DFT results

formula & space group & experiment & functional & volume [Å³/atom] \\
\hline
YTaGe & P4/nmm, no. 129 & - & DFT (r2SCAN) & 21.1 \\
AgBi6O4(AsO4)4 & P-1, no. 2 & - & DFT (r2SCAN) & 14.4 \\
MgVI6 & R-3m & - & r2SCAN+U+rVV10 & 51.4 \\
yttrium orthotantalate & P21/c, no. 14 & YTaO4 (P2/c): volume = 12.22 Å³/atom (diffraction) & DFT (r2SCAN) & 12.4 \\